Computed values

Within r2SCAN+rVV10, Br7 K1 Pd3 (space group No. 146) is found to have a density of 5.18 g/cm³, an energy above competing phases of 132 meV/atom and a cohesive energy of 2.80 eV/atom.

Mo1 O4 Sb1 (space group No. 109) was studied in r2SCAN+U, where its volume equals 12 Å³/atom.

Within PBE, B2 Li2 S5 (space group No. 63) is found to have a volume of 21 Å³/atom. As measured, B2 Li2 S5 (Cmcm) has a volume of 19.45 Å³/atom (diffraction).

Br3 I1 K2 (space group No. 166) was studied in HSE06, where its calculated band gap equals 2.9 eV.

B1 Ca1 N1 Ni1 (space group No. 129) was studied in PBE, where its density equals 4.32 g/cm³, its energy above competing phases equals -61 meV/atom, its cohesive energy equals 5.42 eV/atom and its states at Fermi level equals 0.14 per eV per atom. Measurements on it find a density of 4.309 g/cm³ (tetragonal, from X-ray cell).

Hf2ZrN4 (space group Cmcm) was studied in r2SCAN+rVV10, where its calculated band gap equals 0.2 eV.

B5 Cr4 Re1 (space group No. 63) was studied in PBE, where its bulk modulus equals 312 GPa.

Ba1 Cu1 S3 Tl1 (space group No. 63) was studied in HSE06, where its calculated band gap equals 0.3 eV.

Within r2SCAN+U, Cr1 Cs1 O7 V2 (space group No. 13) is found to have a volume of 13 Å³/atom.

ScTi4Cl10 (space group P1) was studied in r2SCAN+U+rVV10, where its largest atomic moment equals 1.71 μB, its magnetisation equals 0.00 T and its lead of parallel spins over the best other order equals -34 meV per magnetic atom.

Ca3 Mn1 Na1 O5 (space group No. 12) was studied in r2SCAN+U, where its density equals 3.64 g/cm³ and its energy above competing phases equals 73 meV/atom.

Within r2SCAN+U, Cs1 F3 Fe1 (space group No. 15) is found to have a calculated least direct gap of 2.79 eV.

Within r2SCAN+rVV10, Tl2PbTe2 (space group P-3m1) is found to have a formation energy of -0.4 eV/atom.

Cr3 K1 Te3 (space group No. 176) was studied in PBE, where its volume equals 25 Å³/atom.

TaON (space group C2/m) was studied in r²SCAN, where its density equals 8.68 g/cm³, its energy above competing phases equals 42 meV/atom and its cohesive energy equals 7.33 eV/atom.

Within r2SCAN+U, Ni2F5 (space group C2/c) is found to have a volume of 11 Å³/atom.